According to HSE06, TaBiCa<sub>2</sub>O<sub>6</sub> [R-3] has a computed minimum vertical band gap of 3.439 eV.
According to GW (G0W0 from PBE), LaLi<sub>2</sub>KP<sub>2</sub> [P-3m1] has a computed minimum vertical band gap of 1.929 eV.
At the PBE0 level, YZn3InO6 [R3m] shows a computed minimum vertical band gap of 3.128 eV.
At the r²SCAN level, GaPSSe3 [P1] (on the lattice of GaAsSSe3) shows a computed minimum vertical band gap of 2.376 eV.
According to HSE06, SrHOBr [P6<sub>3</sub>mc] has a computed minimum vertical band gap of 5.709 eV.
At the HSE06 level, Tc<sub>2</sub>As<sub>3</sub>P<sub>5</sub> [P1] (fixed Mn<sub>2</sub>As<sub>3</sub>P<sub>5</sub> cell) shows a computed minimum vertical band gap of 1.093 eV.
According to LDA, VK<sub>3</sub>O<sub>4</sub> [I-42m] ((001) biaxial strain, ε<sub>∥</sub> = +2%, ε<sub>⊥</sub> = 0) has a computed minimum vertical band gap of 3.427 eV.
According to GW (G0W0 from PBE), ZnCdTl<sub>2</sub>F<sub>6</sub> [Fm-3m] has a computed minimum vertical band gap of 6.365 eV.
According to B1WC, ZnBeSe<sub>2</sub> [P-4m2] (-2% [001] uniaxial strain) has a computed minimum vertical band gap of 3.421 eV.
At the MS0 level, Be3Hg2ZnS6 [P3m1] shows a computed minimum vertical band gap of 0.638 eV.
According to r²SCAN, Al<sub>4</sub>NP<sub>2</sub>Sb [P-4m2] (-0.8% biaxial strain parallel to (110)) has a computed minimum vertical band gap of 0.565 eV.
In experiments on SnI4 (Pa-3), the optical gap is 2.6 eV (film, UV-vis absorption). At the MS2 level, SnI<sub>4</sub> [P-43m] shows a computed minimum vertical band gap of 1.937 eV.